First-principles data

Formula  Symmetry  System  expt.  Method  Remark  Result
tetragonal Hf4Sr3BaO12  P4/mmm  -  -  MACE-MPA-0 (machine-learned potential)  -  bulk modulus K 163 GPa
Pd2Cl5F3  Cm  -  -  PBEsol  without LO-TO splitting  highest phonon wavenumber at q = 0 (without LO–TO splitting) 607 cm^-1
B3 magnesium selenide  -  at 1.5 GPa  -  PBEsol  without LO-TO splitting  highest phonon wavenumber at q = 0 (without LO–TO splitting) 283 cm^-1
trigonal Ca2NH (calcium nitride hydride)  P-3m1  -  -  evGW0@PBEsol  -  calculated band-gap energy 2.95 eV
tetragonal ScSr2O4  I4/mmm  -  -  rMS-RPBEl  -  atomic volume 15.7 Å^3/atom
rhombohedral RuLiF6  R-3  -  -  MS2  doubtful: it includes the strain energy of another functional's geometry  formation energy from the elements -2.04 eV atom⁻¹
Rh2Ni2Mg3In  Fmmm  -  -  r²SCAN  -  atomic volume 14.6 Å^3/atom
cubic AlPtMoW  F-43m  -  -  HISS  -  calculated band-gap energy 0.00 eV
Ag2CuSiSSe3  Cm  -  -  r²SCAN  -  calculated density 5.325 g/cc; mean nearest-neighbour (NN) spacing 2.308 Å; a-axis length 7.610 Å; b-axis length 7.796 Å; c 7.153 Å; conventional-cell β 122.1 °
hexagonal Al3PtTa2  P63/mmc  -  -  PBEsol  without LO-TO splitting  highest phonon wavenumber at q = 0 (without LO–TO splitting) 543 cm^-1
cubic SnCoMnTi  F-43m  +3% biaxial strain in the (001) plane, other dimensions held  -  r²SCAN  -  mean nearest-neighbour (NN) spacing 2.660 Å; distance from manganese to the closest atom in its first coordination shell 2.660 Å; distance from Mn to its farthest first-shell neighbor 2.660 Å
rhombohedral Sc2LuN  R-3m  -  -  PBEsol  -  calculated density 6.313 g/cc; mean nearest-neighbour (NN) spacing 2.462 Å; a-axis length 3.209 Å; c 24.68 Å; avg. NN distance at the Lu site (12 neighbors) 3.326 Å
tetragonal SnSi2Ge3  I-4m2  +2% uniaxial strain along [001], other dimensions held  -  HSE06  -  calculated band-gap energy 0.83 eV
Pd4Cu  I4/mmm  -  -  HSE06  without LO-TO splitting  highest phonon wavenumber at q = 0 (without LO–TO splitting) 220 cm^-1
cubic ZnV3  Pm-3n  on the lattice of V3Au  -  AM05  -  density of states N(E) averaged over approximately EF ± 0.2 eV 1.705 states/eV per atom; DOS spin polarization near EF -0.26 %; largest atomic spin magnetic moment 0.364 μ_B
cubic PdBaTe  F-43m  -  -  PBEsol  -  direction-averaged hole mass mh (harmonic mean) 0.184 m_0
rhombohedral Al3InZn2O8  R-3m  -  -  GW (G0W0 from HSE06)  -  calculated band-gap energy 5.49 eV
SnGeBi2Se5  R3m  -  -  rVV10  -  atomic volume 29.2 Å^3/atom
rhombohedral SnMgSe3  R-3  -  -  MS-PBEl  -  atomic volume 25.1 Å^3/atom
rhombohedral TiScN2  R-3m  -  -  r²SCAN  -  frequency of the lowest Γ-point optical mode (negative values denote imaginary frequencies) 222.8 cm^-1; phonon-limited basal-plane resistivity at 300 K 15.47 μΩ·cm; 300 K lattice-scattering resistivity along c 14.55 μΩ·cm; electron-phonon coupling constant λ 0.454; electronic mean free path at T = 300 K 6.801 nm
tetragonal Ga3Ni2Co  P4/mmm  at 2 GPa  -  r2SCAN+rVV10  -  atomic volume 11.6 Å^3/atom
Cs4TlI4Cl  I4  +0.8% uniaxial strain along [100]  -  LDA  -  ΔE vs. the undeformed cell 0.183 meV/atom; uniaxial stress σ (positive in tension) 0.154 GPa
SnGe2SiO8  C2/m  -  -  HSE06  -  calculated band-gap energy 3.89 eV
monoclinic ZnNiNa2O4  P2/m  -2.4% uniaxial strain along [100]  -  HISS  -  atomic volume 9.7 Å^3/atom
tetragonal Cu2BeBr4  I-42m  -  -  r2SCAN+D4  -  me* 0.28 m_0
tetragonal Zn2AuCaSi  I4mm  -1.2% uniaxial strain along [100]  -  PBEsol  -  frequency of the lowest Γ-point optical mode (negative values denote imaginary frequencies) 85.12 cm^-1
TaAgAl  I4mm  on the lattice of TaPtAl  -  LDA  -  density of states N(E) averaged over approximately EF ± 0.2 eV 0.465 states/eV per atom; ⟨vF⟩ 4.340 10⁵ m/s
Ga4B3P7  R3m  -  -  PET-OMAD-S (machine-learned potential)  -  frequency of the lowest Γ-point optical mode (negative values denote imaginary frequencies) 51.90 cm^-1; average lattice thermal conductivity at 300 K 31.90 W/m-K; κ_lat ⊥ c at 300 K 35.58 W/m-K; κL along the c axis at 300 K 24.54 W/m-K; lattice thermal conductivity (κxx + κyy + κzz)/3 at 300 K with one isotope per element 33.60 W/m-K
tetragonal Li2RbF3  I4/mmm  -  -  r²SCAN  -  calculated smallest direct gap 8.519 eV
cubic AlK2LiCl6  Fm-3m  -  -  PBEsol  -  formation energy from the elements -1.83 eV atom⁻¹
orthorhombic CaSnO3 (calcium tin oxide)  Cmcm  -1% uniaxial strain along [100]  unstrained CaSnO3 (Pm-3m): volume 10.97 Å³/atom (diffraction)  rigid-ion Morse (force field)  -  atomic volume 12.1 Å^3/atom
tetragonal ZnRhHf4  P4/mmm  +1% biaxial strain in the (001) plane  -  PBEsol  without LO-TO splitting  highest phonon wavenumber at q = 0 (without LO–TO splitting) 173 cm^-1